Calculated properties

* LaC₂ (No. 139), on the lattice of EuC2: GGA-PBEsol (remark: without LO-TO splitting) top optical phonon 1680 cm-1
* Hf₂NaN₃ (No. 164), +1% biaxial strain in the (0001) plane, other dimensions held: PET-MAD-S 1.6 (machine-learned potential) (remark: without LO-TO splitting) top optical phonon 616 cm-1
* AlIn₂Sc (No. 123), on the lattice of YIn2Al: PET-OMAD-S (machine-learned potential) (remark: without LO-TO splitting) top optical phonon 197 cm-1
* WBaF₆ (No. 225), +2% uniaxial strain along [001], other dimensions held: r2SCAN meta-GGA (remark: without LO-TO splitting) top optical phonon 623 cm-1
* YSF (Pnma), -2% biaxial strain in the (001) plane: GGA-PBEsol (remark: without LO-TO splitting) top optical phonon 453 cm-1
* GaB₃Sb₂As₂ (No. 8): GGA-PBEsol (remark: without LO-TO splitting) top optical phonon 628 cm-1
* Nb3CN2 (Cm): GGA-PBEsol (remark: without LO-TO splitting) top optical phonon 652 cm-1
* Ni₂PdVGe₂ (No. 99), at 15 GPa: r2SCAN meta-GGA (remark: without LO-TO splitting) top optical phonon 336 cm-1
* Be₂SrP₂ (No. 139): MACE-MPA-0 (machine-learned potential) (remark: without LO-TO splitting) top optical phonon 542 cm-1
* ZnLi3 (Pm-3m): HSEsol (remark: without LO-TO splitting) top optical phonon 404 cm-1
* IrLiSe₂ (No. 166), +3% biaxial strain in the (11-20) plane: r2SCAN meta-GGA (remark: without LO-TO splitting) top optical phonon 211 cm-1
* BiAlO₃ (No. 12), +2% biaxial strain in the (001) plane, other dimensions held: SevenNet-0 (machine-learned potential) (remark: without LO-TO splitting) top optical phonon 592 cm-1
* TiMnRhSn (F-43m), on the lattice of TiMnCoSn: MACE-MPA-0 (machine-learned potential) (remark: without LO-TO splitting) top optical phonon 253 cm-1
* PtSnTiS₆ (No. 146), -1.2% biaxial strain in the (0001) plane: rVV10 (remark: without LO-TO splitting) top optical phonon 326 cm-1
* Be₂MgP₂ (No. 164): GGA-PBEsol (remark: without LO-TO splitting) top optical phonon 527 cm-1
* Zr2SSeTe2 (P3m1), -1% uniaxial strain along [11-20]: rVV10 (remark: without LO-TO splitting) top optical phonon 276 cm-1
* orthorhombic PtSi: r2SCAN meta-GGA (remark: without LO-TO splitting) top optical phonon 411 cm-1
* AlB2-type VB2 (P6/mmm): r2SCAN meta-GGA (remark: without LO-TO splitting) top optical phonon 931 cm-1
* BaCoCu2O4 (P4/mmm), on the lattice of SrCoCu2O4: r2SCAN meta-GGA (remark: without LO-TO splitting) top optical phonon 630 cm-1
* LuZr4 (I4/m): PET-OMat-S (machine-learned potential) (remark: without LO-TO splitting) top optical phonon 144 cm-1
* V₂SnSrO₈ (No. 164), -4.5% biaxial strain in the (11-20) plane: r2SCAN meta-GGA (remark: without LO-TO splitting) top optical phonon 1001 cm-1
* wurtzite CdS (No. 186), +1% uniaxial strain along [0001]: AM05 (remark: without LO-TO splitting) top optical phonon 290 cm-1; vs experiment: CdS (F-43m): highest zone-centre phonon = 246 cm⁻¹ (film, 4.1 nm, 100 K, in situ resonant Raman)
* Pt₂Te (No. 194): GGA-PBEsol (remark: without LO-TO splitting) top optical phonon 170 cm-1
* TaZr2 (P6/mmm): GGA-PBEsol (remark: without LO-TO splitting) top optical phonon 184 cm-1